Simulation summary

PET-OMAD-S (machine-learned potential) run on In3NPSb (space group Cm, No. 8) finished: maximum zone-centre phonon frequency ω_max of the modelled cell = 472.1 cm⁻¹
DFT (r2SCAN) run on Li3YAs2 (space group P-3m1, No. 164) finished: average volume per atom = 17 A^3/atom
HSE06+BSE run on lanthanum oxide (space group C2/m, No. 12) (remark: doubtful) finished: binding energy of the first direct exciton = 0.547 eV, refractive index n at 589 nm with electron-hole interaction = 2.177 [experiment: La2O3 (P-3m1): refractive index 2.03 (at 589 nm)]
HSE06+D3(BJ) run on BiAlSe3 (space group R3m) finished: calculated minimum direct band gap = 1.208 eV, orientationally averaged effective hole mass (harmonic average) = 0.311 m_0
DFT (LDA) run on Cs2Rb2OIBr (space group I4mm, No. 107) (remark: doubtful: it includes the strain energy of another functional's geometry) finished: formation energy = -1.6 eV atom⁻¹
hybrid DFT (HSE06) run on Rh2Ni2MgIn3 (space group Fmmm) finished: formation energy = -0.5 eV atom⁻¹
DFT (PBEsol) run on SrInSiH (space group P3m1, No. 156) (remark: doubtful) finished: average ε∞ = 15.85, orientationally averaged refractive index in the long-wavelength limit = 3.981
HSE06+D3(BJ) run on Hf2TiSe4S2 (space group P-1, No. 2) finished: E_mix (ref. Hf2TiSe6 and Hf2TiS6, both R-3) = 3.088 meV/atom
DFT (r2SCAN) run on NaAgFeBr4 (space group P2/m, No. 10) finished: average volume per atom = 28 A^3/atom
PET-MAD-S 1.6 (machine-learned potential) run on ZrAl2Si (space group Cmcm) finished: Hill-averaged shear modulus GH = 57.11 GPa, E_Hill = 144.7 GPa, polycrystalline Poisson's ratio ν (Hill average) = 0.266, longitudinal sound velocity vl (polycrystalline) = 6.476 km/s, transverse sound velocity vt of the polycrystalline aggregate = 3.655 km/s, Debye temperature from elastic constants = 472.4 K
LMBJ run on Al3InSi2O10 (space group Pnn2) finished: calculated energy gap = 6.6 eV
DFT (r2SCAN) run on cotunnite hafnium oxide, +2.4% (001) biaxial strain finished: average volume per atom = 10 A^3/atom [experiment: unstrained HfO2 (P21/c): volume 11.53 Å³/atom (diffraction)]
DFT (r2SCAN) run on LaSeO3F (space group P-1, No. 2), -3% uniaxial deformation along [001] (remark: without LO-TO splitting) finished: maximum zone-center phonon frequency (no LO-TO splitting) = 838 cm⁻¹
HISS run on Ag3NbSe3Te (space group R3m, No. 160) finished: calculated energy gap = 2.2 eV
DFT (LDA) run on Ti2V3Ni (space group R-3m, No. 166) finished: average volume per atom = 13 A^3/atom
PET-OMAD-S (machine-learned potential) run on InAl2BN4 (space group P-42m, No. 111), +2.4% uniaxial deformation along [001] finished: mean phonon thermal conductivity κph at a temperature of 300 K = 44.98 W/m·K, lattice contribution to the thermal conductivity normal to the c axis at room temperature = 46.30 W/m·K, c-axis lattice thermal conductivity at room temperature = 42.35 W/m·K, mean κ_lat of the monoisotopic crystal at room temperature = 45.37 W/m·K